Calculated properties

We ran GGA-PBEsol on PbSi3 in R3m (remark: without LO-TO splitting) and found that its highest zone-center phonon is 451 cm⁻¹.

We ran rev-vdW-DF2 on SnOS in P3m1 (constrained to the PtOS lattice) (remark: without LO-TO splitting) and found that its highest zone-center phonon is 427 cm⁻¹.

We ran rigid-ion Morse (force field) on TiSiO4 in Pmn21 (remark: without LO-TO splitting) and found that its highest zone-center phonon is 956 cm⁻¹.

When In3GaAs2Bi2 in P-4m2 is calculated with GGA-PBE (remark: without LO-TO splitting), the highest zone-center phonon is 189 cm⁻¹.

Experiment gives SiC (3C (zinc blende), F-43m) at ambient pressure a highest zone-centre phonon of 797.5 cm⁻¹ (292 K, FTIR reflectance). When 4H-SiC (at 7.5 GPa) is calculated with GFN1-xTB (tight binding) (remark: without LO-TO splitting), the highest zone-center phonon is 797 cm⁻¹.

When Fe5Pt2Ni3 in P4/mmm is calculated with PET-OMat-S (machine-learned potential) (remark: without LO-TO splitting), the highest zone-center phonon is 269 cm⁻¹.

We ran PET-OMAD-S (machine-learned potential) on MgCdSTe in P3m1 (remark: without LO-TO splitting) and found that its highest zone-center phonon is 341 cm⁻¹.

When SnGe3O8 in P2 (uniaxial ε_[001] = +2%, ε⊥ = 0) is calculated with GGA-PBEsol (remark: without LO-TO splitting), the highest zone-center phonon is 747 cm⁻¹.

We ran MACE-MPA-0 (machine-learned potential) on Ca2TiRuO6 in I4/m (remark: without LO-TO splitting) and found that its highest zone-center phonon is 760 cm⁻¹.

When GeSi2 in P-3m1 (+3.6% biaxial strain in the (0001) plane) is calculated with Tersoff (force field) (remark: without LO-TO splitting), the highest zone-center phonon is 500 cm⁻¹.

We ran PET-OMat-S+D3(BJ) (machine-learned potential) on a 2D slab of ZrS2 (ε_biax = -1.5% in plane) (remark: without LO-TO splitting) and found that its highest zone-center phonon is 373 cm⁻¹.

When KAg2Cl3 in Immm is calculated with LDA (remark: without LO-TO splitting), the highest zone-center phonon is 264 cm⁻¹.

We ran WC on alpha-AlH3 (at 1.5 GPa) (remark: without LO-TO splitting) and found that its highest zone-center phonon is 1889 cm⁻¹.

When a 2D slab of TlI (ε_biax = +1% in plane) is calculated with LDA (remark: without LO-TO splitting), the highest zone-center phonon is 95 cm⁻¹.

We ran GFN1-xTB (tight binding) on WMoS2Se2 in P3m1 (-2.4% biaxial strain in the (0001) plane) (remark: without LO-TO splitting) and found that its highest zone-center phonon is 432 cm⁻¹.

Measurements on InN (F-43m) find a highest zone-centre phonon of 457 cm⁻¹ (film, Raman scattering). When wurtzite InN in P6_3mc (+3% biaxial strain in (10-10), no Poisson relaxation) is calculated with SevenNet-l3i5+D3(BJ) (machine-learned potential) (remark: without LO-TO splitting), the highest zone-center phonon is 527 cm⁻¹.